- α-Mg3Bi2 in P-3m1, (11-20) surface, 7.0 Å film: DFT (PBEsol) (remark: doubtful) E_vac − E_F 4.26 eV
- TiSi (010) in Cmmm, #65, 10.3-Å-thick slab: r2SCAN meta-GGA E_vac − E_F 3.61 eV
- VPBr in P3m1, #156, two-dimensional structure, layer count 1: DFT-LDA (remark: doubtful) E_vac − E_F 5.22 eV
- GeGaSbTe4, Al replacing Ge in a sheet, 1-in-4 replacement: DFT (PBEsol) (remark: doubtful) E_vac − E_F 4.95 eV
- SnCuO2 in P4mm, sheet, 2 layers: DFT-LDA (remark: doubtful) E_vac − E_F 5.58 eV
- InTe, (001)-oriented film, thickness: approx. 9 Å: r2SCAN meta-GGA E_vac − E_F 4.63 eV
- α-Ti in P63/mmc, (0001) surface, 9.3 Å film: r2SCAN meta-GGA E_vac − E_F 4.58 eV [experiment: work function 4.45 eV ((0001) face)]
- AgAl4 (100) in C2/m, #12, 4.1-Å-thick slab: DFT-LDA E_vac − E_F 3.94 eV
- BaFe2PAs (100) in I4mm, #107, 7.7-Å-thick slab: DFT (PBEsol) (remark: doubtful) E_vac − E_F 3.85 eV
- IrO2 in P42/mnm, (100) surface, 4.5 Å film: DFT (PBEsol) E_vac − E_F 6.00 eV
- TiVC2 (10-10) in R-3m, #166, 5.2-Å-thick slab: DFT (PBE) E_vac − E_F 4.08 eV
- InPN2 in P3m1, #156, two-dimensional structure, 2 ML: PBE+D3(BJ) (remark: doubtful) E_vac − E_F 4.14 eV
- Sr, (10-10)-oriented film, thickness: approx. 7 Å: DFT (PBEsol) E_vac − E_F 2.58 eV
- HfTiGe2Si2 (110) in F222, #22, 6.5-Å-thick slab: DFT-LDA E_vac − E_F 4.72 eV
- TiPtSi2 (010) in P2_1/m, #11, 3.7-Å-thick slab: WC E_vac − E_F 4.55 eV
- Ru, (0001) film, about 13 Å thick, with Pt for the outermost Ru: DFT (PBE) E_vac − E_F 5.47 eV
- AuCu3Sn4 (10-10) in P-3m1, #164, 10.8-Å-thick slab: PBE+D3(BJ) E_vac − E_F 4.22 eV
- Ni2In3 (10-10) in P-3m1, #164, 11.5-Å-thick slab: PBE+D2 E_vac − E_F 4.34 eV
- AlZr in P-6m2, (11-20) surface, 7.7 Å film: r2SCAN meta-GGA E_vac − E_F 3.10 eV
- PdAu in P4/nmm, (100) surface, 4.3 Å film: r2SCAN meta-GGA E_vac − E_F 4.95 eV
- MoTe2, As replacing Te in a sheet, with 7.14% arsenic: DFT (PBEsol) (remark: doubtful) E_vac − E_F 5.07 eV
- FeNi2 in I4/mmm, (110) surface, 3.6 Å film: AM05 E_vac − E_F 4.45 eV
- WC-type NbN in P-6m2, (11-20) surface, 4.4 Å film: DFT (PBEsol) E_vac − E_F 3.89 eV [experiment: NbN (phase not stated): work function 3.92 eV]
- InBiPBr, S substituting for Br in a sheet, under +2% of biaxial strain in its plane, 11.1% S: revTPSS (remark: doubtful) E_vac − E_F 5.27 eV